Computed values

GGA-PBEsol predicts that WZ gallium arsenide has an E_form of -0.3 eV atom⁻¹. As measured, GaAs (F-43m) has a formation enthalpy of -87.7 kJ/mol (298 K, tin solution calorimetry).

HSE06@PBE gives a substitutional Zr impurity at the Hf site (ZrHf) (next to 5 S and 1 Se) in a sheet of Hf3S4Se2 (sublattice concentration 1/9) an electron affinity of 4.6 eV.

LAK predicts that the ordered Hf0.5Zr0.5O2(010) surface (No. 59) (film thickness 5.4 Å) has an ionization energy of 5.0 eV.

WC predicts that the LaPtGe(110) surface (No. 109) (film thickness 6.1 Å) has a vacuum work function of 3.6 eV.

GGA-PBE predicts that a sheet of NbWTe4 (remark: doubtful: it includes the strain energy of another functional's geometry) has an E_form of -0.2 eV atom⁻¹.

r²SCAN predicts that TaNb3P2N2 (Pm) has a theoretical density of 8.431 g/cm³, a mean nearest-neighbor separation of 2.199 Å, a unit-cell edge length a of 5.243 Å, a b-axis length of 3.171 Å, a unit-cell edge length c of 6.512 Å and a lattice angle β of the conventional cell of 90.01 °.

GGA-PBE predicts that a neutral Na monovacancy (VNa) (site 3 of 3) in Na5ReO6 (No. 12) (36-atom simulation cell) has a M_tot per cell of 1 μ_B and a largest single-site spin moment (m_max) of 0.163 μ_B.

HSE03 predicts that the (001) surface of rock-salt ScN (Fm-3m) (20.3 Å film) has an electron affinity of 3.3 eV.

GGA-PBEsol predicts that a (110) film of HfNiSi (~10 Å thick, indexed on the ordered crystal's axes, outermost Hf replaced by Sc) has an average DOS within approximately ±0.2 eV of the Fermi level of 0.564 states/eV per atom.

HSE06@PBE gives the (110) surface of orthorhombic tridymite (SiO2) (C2221) (4.4 Å film) an electron affinity of 2.4 eV. Measurements on SiO2 (phase not stated) find an electron affinity of 0.9 eV.

revPBE gives Sr2SbVO6 (No. 6) an electron spin polarization in an energy window around E_F of 66.61 % and a largest single-site spin moment (m_max) of 0.694 μ_B.

GGA-PBEsol predicts that the (001) surface of MnP-type NiSi (Pnma) (8.4 Å film) has a vacuum work function of 4.6 eV. Measurements on NiSi (Pnma) find a work function of 4.82 eV.

GGA-PBEsol gives the hcp gold(0001) surface (No. 194) (film thickness 12.2 Å) a surface energy σ of 0.9 J/m^2. Experiment gives Au (fcc, Fm-3m) a mean surface energy of 1.4 J/m².

r²SCAN predicts that CrOCl (Pmmn) has a magnetic moment per atom of 1.0 μ_B/atom.

GGA-PBEsol predicts that the (0001) surface of rhombohedral Sb (R-3m) (14.7 Å film) has an average DOS within approximately ±0.2 eV of the Fermi level of 0.131 states/eV per atom.

GGA-PBE gives a substitutional Ag impurity at the Sn site (AgSn) (site 2 of 2) in a sheet of CdSn3O4 (with 16.7% silver) an average DOS within approximately ±0.4 eV of the Fermi level of 0.274 states/eV per atom.